Calculated properties

At the r²SCAN level, YbGa₄ [I4/mmm] shows a ΔH_f of -0.42 eV/atom.

At the r²SCAN level, AlB2-type CaGa2 [P6/mmm] shows a ΔH_f of -0.58 eV/atom. Measurements on CaGa2 (P63/mmc) find a formation enthalpy of -116 kJ/mol (give or take 0.05, at 298 K, by liquid-gallium solution calorimetry).

At the r²SCAN+rVV10 level, Tl₅Mg₃Br₁₂ [P6̄2m] shows a ΔH_f of -1.23 eV/atom.

According to r²SCAN+rVV10, RbNaY₂Cl₈ [P2/m] has a ΔH_f of -2.50 eV/atom.

At the r²SCAN level, BaMg₂Si₂ [P4/nmm] shows a ΔH_f of -0.38 eV/atom.

At the r²SCAN level, dietzeite (Ca₂CrO₄(IO₃)₂·H₂O) shows a ΔH_f of -1.57 eV/atom.

According to r²SCAN, Y₃IrPd₂Sn₃ [P6̄2m] has a ΔH_f of -0.98 eV/atom.

According to r²SCAN, Y₃Ga₂ [I4/mcm] has a ΔH_f of -0.65 eV/atom.

According to r²SCAN+rVV10, RbPbIn₂Br₅ [Cmc2₁] has a ΔH_f of -1.04 eV/atom.

According to r²SCAN+U, Mn₃B₇O₁₃F [R3c] has a ΔH_f of -2.62 eV/atom.

According to r²SCAN+rVV10, K3Cu3Nb2S8 [C2/c] has a ΔH_f of -1.10 eV/atom.

At the r²SCAN level, La₂PN [P2/c] shows a ΔH_f of -1.58 eV/atom.

According to r²SCAN+rVV10, Sr3Ce2ThAs6 [C2/m] has a ΔH_f of -1.55 eV/atom.

At the r²SCAN level, NiSnAs [P2₁/c] shows a ΔH_f of -0.23 eV/atom.

According to r²SCAN, Zr₂Ni₂Zn₃ [C2/m] has a ΔH_f of -0.36 eV/atom.

At the r²SCAN+rVV10 level, Pd₃P₂Se₆S₂ [P3̄m1] shows a ΔH_f of -0.29 eV/atom.

According to r²SCAN+U, LiPbMoF6 [P-31c] has a ΔH_f of -2.81 eV/atom.

According to r²SCAN, RbRhSe₂ [R3̄m] has a ΔH_f of -0.84 eV/atom.

At the r²SCAN level, ScRhSi₃ [Cmmm] shows a ΔH_f of -0.68 eV/atom.

At the r²SCAN level, SrSn2 [R-3m] shows a ΔH_f of -0.60 eV/atom.

At the r²SCAN level, Pr₄Mn₂As₅ [P3̄m1] shows a ΔH_f of -1.41 eV/atom.

At the r²SCAN level, Ca₂Ni₅C₃ [P4/mbm] shows a ΔH_f of -0.18 eV/atom.

According to r²SCAN+rVV10, Ag₃TiS₄ [P4̄3m] has a ΔH_f of -0.52 eV/atom.

At the r²SCAN level, Ba3Mg7Ge4 [C2/m] shows a ΔH_f of -0.42 eV/atom.

At the r²SCAN level, SrAgSi [I-4m2] shows a ΔH_f of -0.36 eV/atom.

At the r²SCAN level, Sr3Pd2Cu4 [C2/m] shows a ΔH_f of -0.26 eV/atom.

At the r²SCAN level, LaMgAg₄In₂ [R3̄m] shows a ΔH_f of -0.26 eV/atom.

At the r²SCAN level, CrCmPoO₆ [P3̄1c] shows a ΔH_f of -2.04 eV/atom.

According to r²SCAN, Ca₂AuZn₂ [C2/m] has a ΔH_f of -0.49 eV/atom.

At the r²SCAN+rVV10 level, VTe₅ [Cmcm] shows a ΔH_f of -0.20 eV/atom.

At the r²SCAN level, LuAu₃Al₇ [R3̄c] shows a ΔH_f of -0.53 eV/atom.

According to r²SCAN+rVV10, C₁₆H₁₅Cl₂NO₂S [P1̄] has a ΔH_f of -0.12 eV/atom.